Simulation summary

Task: estimate the HSE06 result for Y₂Sc₃N₅ (space group C2/m, #12).
Answer: computed width of the largest electronic gap close to EF 1.015 eV and computed energy separation between the highest filled and lowest empty states 1.015 eV

Task: estimate the PBE0 result for a neutral silicon vacancy defect (v_Si) (3-fold site) in SiC (space group C2/m, #12) (supercell of 48 atoms) (remark: doubtful).
Answer: computed width of the largest electronic gap close to EF 0.817 eV and computed energy separation between the highest filled and lowest empty states 0.817 eV
Experiment gives undoped SiC (4H polytype, P63mc) a band gap of 3.26 eV.